First-principles data

DFT-r2SCAN predicts that EuZn2Sb2 (P-3m1) has a total magnetic moment per atom of 1.40 μ_B/atom. In experiments on it, the saturation moment per atom is 1.318 μB (trigonal, single crystal, in a saturating field, 1.72 K, SQUID magnetisation). DFT-r2SCAN predicts that thallium(I) chloride (P6_3/mmc, No. 194) has a ΔE_f of -1.16 eV/atom. Measurements on TlCl (Pm-3m) find a formation enthalpy of -48.62 kcal/mol.